{"formula": "Zr2Ga", "sg": "I4/mcm", "case": "on the lattice of Zr2Ni", "xc": "DFT-PBEsol", "mean NN distance [Å]": 2.695, "mean Ga-site bond distance (CN = 10) [Å]": 2.722}
{"formula": "HfZr3O8", "sg": "Amm2", "case": "-2% biaxial strain in the (001) plane", "xc": "DFT-PBE", "computed VBM–CBM gap [eV]": 4.31}
{"formula": "iron platinum", "sg": "Pm-3m", "xc": "DFT-PBEsol", "remark": "not the ground state", "electronic density of states near the Fermi level (within about 0.2 eV) [states/eV per atom]": 1.387, "avg. Fermi velocity v_F [10⁵ m/s]": 3.137, "spin polarization near the Fermi level [%]": -81.48, "largest single-site spin moment (m_max) [Bohr magnetons]": 2.969, "measured": "FePt (CuAuI type, P4/mmm): ordered moment = 2.8 μB (for Fe, 300 K, atomically ordered)"}
{"formula": "KBeN", "sg": "Cmce", "xc": "PET-MAD-S 1.6 (machine-learned potential)", "bulk modulus B_0 [GPa]": 60}
{"formula": "HfNbV2O8", "sg": "C2/m", "case": "on the lattice of HfNbIr2O8", "xc": "DFT-PBE", "net magnetic moment μ [μ_B/atom]": 0.25}
{"formula": "Li3W4O12", "sg": "Im-3m", "xc": "DFT-r2SCAN", "average volume per atom [Å³/atom]": 11.9}
{"formula": "ScTaSb2Cl2", "sg": "P2/m", "case": "at 6 GPa", "xc": "PBE+D3(BJ)", "electronic density of states near the Fermi level (within about 0.2 eV) [states/eV per atom]": 0.496}
{"formula": "Sr2AuP", "sg": "Cmcm", "xc": "PET-MAD-S 1.6 (machine-learned potential)", "average volume per atom [Å³/atom]": 31.0}
{"formula": "CoRhAl4", "sg": "R-3m", "xc": "DFT-PBE", "ΔE_f [eV per atom]": -0.49}
{"formula": "TaNbP2", "sg": "Imm2", "case": "Imm2 order with 17% unlike pairs", "xc": "DFT-r2SCAN", "density ρ [g cm⁻³]": 8.798, "mean NN distance [Å]": 2.532, "cell length a [Å]": 3.326, "b [Å]": 3.330, "c-axis length [Å]": 34.33}
{"formula": "Mg10TlGa", "sg": "C2", "xc": "DFT-r2SCAN", "computed VBM–CBM gap [eV]": 0.00}
{"formula": "elpasolite cesium silver bismuth bromide", "case": "-2.4% biaxial strain in the (001) plane", "xc": "r2SCAN+rVV10", "computed VBM–CBM gap [eV]": 1.34, "measured": "unstrained Cs2AgBiBr6 (double perovskite, Fm-3m): band gap = 2.19 eV"}
{"formula": "K2WAgI6", "sg": "Fm-3m", "case": "on the lattice of K2WAgBr6", "xc": "DFT-PBEsol", "mean NN distance [Å]": 2.842, "mean I-site bond distance (CN = 2) [Å]": 2.642}
{"formula": "Ba2CaMoO6", "sg": "Fm-3m", "xc": "PET-OMAD-S (machine-learned potential)", "average volume per atom [Å³/atom]": 14.5, "measured": "volume = 14.71 Å³/atom (diffraction)"}
{"formula": "Sn4S3Se5", "sg": "P3m1", "xc": "PBE+D3(BJ)", "average volume per atom [Å³/atom]": 23.0}
{"formula": "InGaSeTe", "sg": "P-6m2", "xc": "DFT-HSE06", "computed VBM–CBM gap [eV]": 0.95}
{"formula": "Ta2NbVO10", "sg": "Pm", "xc": "SCAN", "remark": "doubtful", "CBM effective mass [m_0]": 4.00}
{"formula": "Cu2Al2SbPCl2", "sg": "C2", "case": "+1.6% biaxial strain in the (100) plane, other dimensions held", "xc": "GLLB-SC", "computed VBM–CBM gap [eV]": 2.71}
{"formula": "ScPb2SbO6", "sg": "Imm2", "case": "-1.6% biaxial strain in the (100) plane", "xc": "AM05", "CBM effective mass [m_0]": 0.35}
{"formula": "B1 cadmium sulfide", "xc": "DFT-PBEsol", "cell length a [Å]": 5.409, "density ρ [g cm⁻³]": 6.064, "mean NN distance [Å]": 2.704, "measured": "a = 5.464 Å (powder); CdS (phase not stated): density = 4.82 g/cm³ (single crystal, hexagonal, class 6mm)"}
{"formula": "spinel silicon nitride", "xc": "r2SCAN+rVV10", "computed minimum direct band gap [eV]": 3.989, "measured": "band gap = 4.8 eV (cubic spinel, powder, soft X-ray absorption and emission spectroscopy)"}
{"formula": "Pb2TiSnO6", "sg": "P4mm", "xc": "DFT-PBEsol", "average volume per atom [Å³/atom]": 13.0}
{"formula": "Sc2AlGaN4", "sg": "Pmmm", "xc": "DFT-PBEsol", "computed VBM–CBM gap [eV]": 0.47}
{"formula": "ScAl2As3", "sg": "P-6m2", "xc": "DFT (LDA)", "computed VBM–CBM gap [eV]": 0.00}
{"formula": "ordered Sn0.125Si0.375Ge0.5", "sg": "Cm", "case": "Cm order with 33% unlike pairs", "xc": "rev-vdW-DF2", "computed VBM–CBM gap [eV]": 0.00}
{"formula": "WZ indium phosphide", "case": "+1.5% uniaxial strain along [0001]", "xc": "GFN1-xTB (tight binding)", "lowest zone-centre optic mode frequency (negative when imaginary) [cm-1]": 47.86}
{"formula": "TiWRu2", "sg": "P4/mmm", "xc": "LAK", "remark": "doubtful: it includes the strain energy of another functional's geometry", "ΔE_f [eV per atom]": -0.28}
{"formula": "bismuth", "sg": "Fm-3m", "xc": "DFT-PBEsol", "electronic density of states near the Fermi level (within about 0.4 eV) [states/eV per atom]": 0.721, "ΔE relative to Pm-3m [meV atom⁻¹]": 104.8}
{"formula": "MgZnGeO4", "sg": "I212121", "case": "+2.4% uniaxial strain along [010], other dimensions held", "xc": "DFT-PBE", "computed minimum direct band gap [eV]": 2.466}
{"formula": "LaNi2P2", "sg": "I4/mmm", "xc": "RPBE", "electronic density of states near the Fermi level (within about 0.2 eV) [states/eV per atom]": 0.420}
{"formula": "olivine lithium iron phosphate", "xc": "LAK", "net magnetic moment μ [μ_B/atom]": 0.57, "measured": "saturation moment per atom = 0.6286 μB (orthorhombic olivine, single crystal, in a saturating field, 5 K, pulsed-field magnetization)"}
{"formula": "inverse Heusler Mn2CoGe", "sg": "F-43m", "xc": "r2SCAN+rVV10", "electronic density of states near the Fermi level (within about 0.2 eV) [states/eV per atom]": 0.940, "avg. Fermi velocity v_F [10⁵ m/s]": 2.842, "spin polarization near the Fermi level [%]": -55.88, "largest single-site spin moment (m_max) [Bohr magnetons]": 3.350}